monoclinic AuBi2 (C2/c) by r²SCAN → cell volume per atom 30.5 Å³ per atom
tetragonal BaBeS2 (I-42d) by HSE → cell volume per atom 21.9 Å³ per atom
orthorhombic VFeAs2 (Pmc2_1) by r²SCAN → cell volume per atom 15.5 Å³ per atom
monoclinic Hg2CdTe3 (Cc) by r²SCAN+rVV10 → cell volume per atom 34.7 Å³ per atom
tetragonal Zr2Co2In (P4/mbm) by r²SCAN → cell volume per atom 17.4 Å³ per atom
orthorhombic Ba2PN3 (Cmce) by r²SCAN → cell volume per atom 16.8 Å³ per atom
orthorhombic SrRhSb (Pnma) by r²SCAN → cell volume per atom 23.8 Å³ per atom
EuMn2O5 (Pbam) by r²SCAN → cell volume per atom 11.2 Å³ per atom; vs measured: volume = 11.26 Å³/atom (diffraction)
NaLaTiO4 (P4/nmm) by HSE → cell volume per atom 13.2 Å³ per atom
monoclinic AuSi15C16 (Cm) by r²SCAN → cell volume per atom 10.6 Å³ per atom
monoclinic Sr4ZrSn5O16 (Cm) by r²SCANh → cell volume per atom 15.5 Å³ per atom
tetragonal Mg8Hg8Zn15BeSe32 (P-4) by HSEsol → cell volume per atom 24.5 Å³ per atom
orthorhombic LaCu (Cmcm), nonmagnetic calculation by r²SCAN → cell volume per atom 24.8 Å³ per atom
BeSiAsP (Cc) by HSE → cell volume per atom 17.7 Å³ per atom
orthorhombic Ti4N (Cmmm) by r²SCAN+rVV10 → cell volume per atom 14.5 Å³ per atom
Bi4Nb2O11 (P-1) by r²SCAN → cell volume per atom 14.6 Å³ per atom
orthorhombic La3NiZn3 (Imm2) by r²SCAN → cell volume per atom 24.4 Å³ per atom
LaBiOS2 (P4/nmm) by HSE06+D3 → cell volume per atom 21.8 Å³ per atom
ZnBeTe2 (I-42d) by r²SCAN → cell volume per atom 25.5 Å³ per atom
triclinic Ga7Sn8OsF40 (P-1) by r²SCAN → cell volume per atom 14.0 Å³ per atom
monoclinic CaCo3(P2O7)2 (P2_1/c) by r²SCAN+U → cell volume per atom 11.3 Å³ per atom
Nb (Im-3m) by r²SCAN+rVV10 → cell volume per atom 17.9 Å³ per atom; vs measured: volume = 17.98 Å³/atom (diffraction)
HgBeSe2 (Pna21) by r²SCAN+rVV10 → cell volume per atom 22.1 Å³ per atom
monoclinic Pt5S4 (P2_1/c) by r²SCAN+rVV10 → cell volume per atom 16.7 Å³ per atom
tetragonal Nb5Al3 (I4/mcm) by r²SCAN+rVV10 → cell volume per atom 17.1 Å³ per atom
triclinic In2Ga4O9 (P-1) by r²SCAN+rVV10 → cell volume per atom 11.6 Å³ per atom
CdSnAsP (I212121) by r²SCAN+rVV10 → cell volume per atom 26.5 Å³ per atom
BiAsSe3 (Pnma) by HSE06+D3 → cell volume per atom 24.7 Å³ per atom
orthorhombic RhSn2 (Cmce) by r²SCAN+rVV10 → cell volume per atom 20.2 Å³ per atom; vs measured: RhSn2 (I4/mcm): volume = 19.37 Å³/atom (diffraction)
K2RuONBr5 (Pnma) by r²SCAN+rVV10 → cell volume per atom 26.4 Å³ per atom
GdFeB4 (Pbam) by r²SCAN → cell volume per atom 9.8 Å³ per atom
tetragonal NiGa5 (I4/mcm) by GGA-PBEsol → cell volume per atom 15.6 Å³ per atom